Simulation summary

[r²SCAN] Si2GeSn (Pmm2), +1% biaxial strain in the (001) plane: volume = 24.4 Å³ per atom
[r²SCAN] GaAlBi2 (No. 115): volume = 32.2 Å³ per atom
[GGA-PBEsol] SnGe2N4 (P21/m), -1.5% biaxial strain in the (100) plane: volume = 13.5 Å³ per atom
[PET-OMat-S (machine-learned potential)] HfZr2TiSi4 (No. 6): volume = 16.9 Å³ per atom
[GGA-PBEsol] AgGaOSe (No. 160): volume = 15.3 Å³ per atom
[PET-OMat-S (machine-learned potential)] NiMn (No. 166): volume = 10.7 Å³ per atom [lab value: NiMn (P4/mmm): volume 11.89 Å³/atom (diffraction)]
[r²SCAN] HfMo3N4 (No. 164), biaxial ε∥ = -1.5%, (0001) plane: volume = 10.2 Å³ per atom
[GGA-PBEsol] CrCdSTe (P3m1), -0.5% uniaxial strain along [1-100]: volume = 21.0 Å³ per atom
[PET-OMAD-S (machine-learned potential)] PdCuAuAl (No. 216), under an applied pressure of 5 GPa: volume = 14.0 Å³ per atom
[GGA-PBE] Pb2BiSbS6 (No. 12): volume = 26.6 Å³ per atom
[SevenNet-0 (machine-learned potential)] Hf8C3N3 (Cm), Cm order with 67% unlike pairs: volume = 13.9 Å³ per atom
[GGA-PBE] Cu2HgSiSe4 (No. 82), biaxial ε∥ = -2.4%, (001) plane: volume = 22.9 Å³ per atom
[MACE-MPA-0 (machine-learned potential)] RuNiAgAl2 (No. 107): volume = 14.3 Å³ per atom
[LDA] Sn2Pb3Si3 (No. 6), under an applied pressure of 1.5 GPa: volume = 29.1 Å³ per atom
[r²SCAN] HfNb3N4 (No. 12): volume = 10.9 Å³ per atom
[rev-vdW-DF2] SbBN2 (No. 35): volume = 12.7 Å³ per atom
[GGA-PBEsol] wurtzite aluminum antimonide, biaxial ε∥ = +0.75%, (0001) plane: volume = 29.7 Å³ per atom [lab value: unstrained AlSb (F-43m): volume 28.86 Å³/atom (diffraction)]
[r²SCAN] BN (F-43m): volume = 5.9 Å³ per atom [lab value: volume 5.91 Å³/atom (diffraction)]
[LDA] 4H-Si (P63/mmc): volume = 19.5 Å³ per atom [lab value: Si (Fd-3m): volume 20.02 Å³/atom (298 K, diffraction)]
[GGA-PBE] Fe4Co2PtNi (C2/m), -2% biaxial strain in the (001) plane: volume = 11.7 Å³ per atom
[GFN1-xTB (tight binding)] rutile (titanium dioxide), biaxial ε∥ = +1.5%, (100) plane: volume = 9.4 Å³ per atom [lab value: unstrained TiO2 (P42/mnm): volume 10.38 Å³/atom (diffraction)]
[PBE+D3(BJ)] Sc2CuS3Se (P-6m2), -1.5% uniaxial strain along [11-20]: volume = 20.8 Å³ per atom
[PET-OMat-S (machine-learned potential)] LiMg2 (No. 164), uniaxial strain ∥ [11-20]: +2.25%: volume = 21.9 Å³ per atom
[PET-OMat-S (machine-learned potential)] orthorhombic yttrium chromite, biaxial ε∥ = +3%, (001) plane (remark: not the ground state): volume = 11.8 Å³ per atom
[GGA-PBE] Pb3Hf2TiO9 (No. 123), under an applied pressure of 4 GPa: volume = 13.4 Å³ per atom
[GFN1-xTB (tight binding)] GeCSi6 (No. 146), biaxial ε∥ = -1%, (0001) plane: volume = 17.5 Å³ per atom
[MACE-MPA-0 (machine-learned potential)] GaAl3O6 (R3), +1.5% biaxial strain in the (0001) plane: volume = 9.2 Å³ per atom
[optB88-vdW] yttrium orthoaluminate perovskite: volume = 10.3 Å³ per atom [lab value: YAlO3 (P63/mmc): volume 12.34 Å³/atom (diffraction)]
[PW91] InAlO3 (No. 161): volume = 10.6 Å³ per atom
[GGA-PBEsol] CuAlSSe (No. 25): volume = 19.6 Å³ per atom
[GGA-PBEsol] Hf3Ta3Al6C10 (No. 164): volume = 11.4 Å³ per atom
[MACE-MPA-0+D3(BJ) (machine-learned potential)] Sr2ZrSnO6 (No. 225): volume = 14.0 Å³ per atom